DFT results

Crystal  Symmetry  System  Method  Remark  Result  lab value
ordered KCl<sub>0.75</sub>Br<sub>0.25</sub>  Pmmm  -  DFT-LDA  -  formation energy -2.1 eV per atom  -
Li<sub>2</sub>BiNbO<sub>6</sub>  P4/m  at 4 GPa  r²SCAN  -  volume 12 Å³ per atom  -
Mg2HgS3  P3m1  -  MACE-MPA-0 (machine-learned potential)  -  formation energy -1.0 eV per atom  -
Ti<sub>7</sub>NbC<sub>4</sub>  R3m  +2.4% biaxial strain in the (10-10) plane, other dimensions held  WC  -  density of states within about 0.4 eV of the Fermi level 0.567 states/eV per atom  -
TiN  Fm-3m  on the lattice of ZrN  GGA-PBEsol  -  density of states within about 0.2 eV of the Fermi level 0.574 states/eV per atom; mean Fermi velocity 5.574 10⁵ m/s; shear modulus (Hill average) 86.87 GPa; Young's modulus (Hill average) 196.2 GPa; elastic constant C11 152.6 GPa; elastic constant C12 56.01 GPa  unstrained TiN (cubic, Fm-3m): shear modulus = 192 GPa; unstrained TiN (rock-salt, Fm-3m): Young's modulus = 466 GPa
Al<sub>6</sub>Se<sub>5</sub>S  Cm  -  PET-OMat-S+D3(BJ) (machine-learned potential)  -  shear modulus (Hill average) 17.01 GPa; Young's modulus (Hill average) 42.52 GPa  -
Cd3S2Se  I-4m2  -  Stillinger-Weber (force field)  without LO-TO splitting  highest zone-center phonon 376 cm⁻¹  -
CuGaSSe  Cc  at 8 GPa  GGA-PBE  -  calculated smallest direct gap 0.958 eV  CuGaSSe (I-42d) at ambient pressure: band gap = 2.08 eV (experimental value quoted from Samanta)